Within r2SCAN+U, Co36O37 (space group P3m1, No. 156) is found to have a formation energy of -1.18 eV/atom.
Within DFT-r2SCAN, Ho2Co2SnC (space group Immm, No. 71) is found to have a formation energy of -0.39 eV/atom.
Sc3In2Se6 (space group C2/m, No. 12) was studied in r2SCAN+rVV10, where its formation energy equals -1.46 eV/atom.
Within r2SCAN+rVV10, rhombohedral LaOF (space group R-3m, No. 166) is found to have a formation energy of -4.20 eV/atom. Measurements on it find a formation enthalpy of -1211 kJ/mol (powder, 298 K, oxide melt drop solution calorimetry).
Within DFT-r2SCAN, HfTa5N6 (space group P-62m, No. 189) is found to have a formation energy of -1.41 eV/atom.
Ti8ON4 (space group P-4m2, No. 115) was studied in DFT-r2SCAN, where its formation energy equals -1.70 eV/atom.
Within r2SCANh, Zn8Al15MoO32 (space group R-3m, No. 166) is found to have a formation energy of -2.85 eV/atom.
Within r2SCAN+rVV10, CsSbS2 (space group P2_1/c, No. 14) is found to have a formation energy of -0.89 eV/atom.
Within r2SCAN+rVV10, RbLuSe2 (space group R-3m) is found to have a formation energy of -1.97 eV/atom.
NiO (space group P4_2/mmc, No. 131) (spin polarization neglected) was studied in DFT-r2SCAN, where its formation energy equals -1.07 eV/atom. Measurements on NiO (NaCl type, Fm-3m) find a formation enthalpy of -58.4 kcal/mol (298 K).
Within DFT-r2SCAN, rhombohedral LaWN3 is found to have a formation energy of -1.22 eV/atom.
Within HSEsol, Ag4Cu4Al8Te15S (space group P1, No. 1) is found to have a formation energy of -0.49 eV/atom.
Y4Ir2Cl (space group R-3m) was studied in r2SCAN+D4, where its formation energy equals -1.00 eV/atom.
Within DFT-r2SCAN, Sc5TiN6 (space group P-1, No. 2) (spin polarization neglected) is found to have a formation energy of -2.14 eV/atom.
Within r2SCAN+rVV10, C4N6 (space group Cmce, No. 64) is found to have a formation energy of 0.68 eV/atom.
Within r2SCAN+rVV10, scheelite-type BaMoO4 is found to have a formation energy of -2.79 eV/atom. As measured, it has a formation enthalpy of -1550 kJ/mol, or -2.67 eV/atom (scheelite, tetragonal, powder, 298.15 K, solution calorimetry).